Simulation summary

| compound | symmetry | method | volume [Å³/atom] | measured |
|---|---|---|---|---|
| monoclinic ordered GeAs1.5P0.5 | #8 | hybrid DFT (HSE06) | 26 | - |
| monoclinic La2Ti2O7 | - | DFT (r2SCAN) | 13 | volume 12.65 Å³/atom (diffraction) |